Simulation summary

1. BaSrAsI in R3m, +1.6% biaxial strain in the (11-20) plane: DFT-PBEsol cell volume per atom 38.4 Å³ per atom
2. NbVPt₂ in P4/mmm, tetragonal: DFT-HSE06 cell volume per atom 14.9 Å³ per atom
3. ZnPb₄SSe₄ in Imm2, orthorhombic: PET-MAD-S 1.6 (machine-learned potential) cell volume per atom 26.8 Å³ per atom
4. SrNbOsGa in F-43m: PET-MAD-S 1.6+D3(BJ) (machine-learned potential) cell volume per atom 17.7 Å³ per atom
5. ScGa2 in Cmcm: DFT-HSE06 cell volume per atom 18.5 Å³ per atom; vs experiment: ScGa2 (Imma): volume 18.06 Å³/atom (diffraction)
6. Cu4SSeTe2 in P3m1: DFT-HSE06 cell volume per atom 21.5 Å³ per atom
7. Li₂Ga in Cmcm, orthorhombic: DFT-r2SCAN cell volume per atom 15.3 Å³ per atom; vs experiment: volume 15.83 Å³/atom (diffraction)
8. TiAg₂In in P4mm, tetragonal: SCAN cell volume per atom 17.9 Å³ per atom
9. ordered ZrS₁.₅Se₀.₅ in P-3m1, trigonal: HSE06+D3(BJ) cell volume per atom 22.0 Å³ per atom
10. AuTlSe₂ in C2, monoclinic: DFT-PBEsol cell volume per atom 27.1 Å³ per atom
11. Ca₄AsS₂Cl in I4/mmm, tetragonal: DFT-PBEsol cell volume per atom 23.5 Å³ per atom
12. Sc₂S in I4/mmm, tetragonal: DFT-r2SCAN cell volume per atom 17.5 Å³ per atom
13. BaAu₂As₂ in P2₁/m, monoclinic: DFT-PBEsol cell volume per atom 22.4 Å³ per atom
14. D03 triiron aluminide: MEAM (force field) cell volume per atom 11.9 Å³ per atom
15. PtPdCo₄ in F-43m, cubic: AM05 cell volume per atom 11.9 Å³ per atom
16. Ti₄Si₂CN in P-3m1, trigonal: r2SCAN-L cell volume per atom 12.6 Å³ per atom